{"compound": "rhombohedral Nb3CrC3", "space_group": "R3m, #160", "system": "(0001) biaxial strain, ε = +1.5%", "method": "r²SCAN", "lattice constant a [Å]": 3.144, "lattice constant c [Å]": 28.92, "density [g/cm³]": 7.381, "mean distance to the nearest neighbour [Å]": 2.153, "shortest distance from Nb to its first shell of neighbours [Å]": 2.184, "longest distance from Nb to its first shell of neighbours [Å]": 2.275}
{"compound": "Ba2SrHf3O9", "space_group": "P4/mmm", "system": "at 6 GPa", "method": "r²SCAN", "lattice constant a [Å]": 4.101, "lattice constant c [Å]": 12.30, "density [g/cm³]": 8.362, "mean distance to the nearest neighbour [Å]": 2.212, "shortest distance from Hf to its first shell of neighbours [Å]": 2.017, "longest distance from Hf to its first shell of neighbours [Å]": 2.070}
{"compound": "AgAlS2", "space_group": "Pna21", "method": "HSE", "lattice constant a [Å]": 6.627, "lattice constant b [Å]": 8.033, "lattice constant c [Å]": 6.459, "density [g/cm³]": 3.844, "mean distance to the nearest neighbour [Å]": 2.329, "shortest distance from Ag to its first shell of neighbours [Å]": 2.557, "experiment": "AgAlS2 (chalcopyrite, I-42d): density = 3.94 g/cm³"}
{"compound": "chalcopyrite CuTlTe2", "method": "GGA-PBEsol", "lattice constant a [Å]": 6.233, "lattice constant c [Å]": 12.53, "density [g/cm³]": 7.136, "mean distance to the nearest neighbour [Å]": 2.630}
{"compound": "CaMn2NP", "space_group": "Cmcm", "method": "GGA-PBEsol", "lattice constant a [Å]": 3.565, "lattice constant b [Å]": 10.30, "lattice constant c [Å]": 6.744, "density [g/cm³]": 5.229, "mean distance to the nearest neighbour [Å]": 2.019}
{"compound": "orthorhombic SiP", "space_group": "Cmc21, #36", "method": "r2SCAN+D3(BJ)", "lattice constant a [Å]": 3.511, "lattice constant b [Å]": 20.44, "lattice constant c [Å]": 13.68, "density [g/cm³]": 2.397, "mean distance to the nearest neighbour [Å]": 2.256, "shortest distance from Si to another atom [Å]": 2.250, "experiment": "a = 3.526, b = 20.563, c = 13.666 Å (single crystal, 293 K, single-crystal X-ray diffraction, on the paper's own axes), density = 2.4 g/cm³ (powder)"}
{"compound": "tetragonal TiVO4", "space_group": "I-4m2, #119", "method": "r²SCAN", "lattice constant a [Å]": 3.753, "lattice constant c [Å]": 9.448, "density [g/cm³]": 4.062, "mean distance to the nearest neighbour [Å]": 1.917}
{"compound": "K5AuCl4", "space_group": "C2/m", "method": "HSE", "lattice constant a [Å]": 15.16, "lattice constant b [Å]": 4.531, "lattice constant c [Å]": 11.21, "density [g/cm³]": 2.650, "mean distance to the nearest neighbour [Å]": 3.167, "β of the conventional cell [°]": 119.7}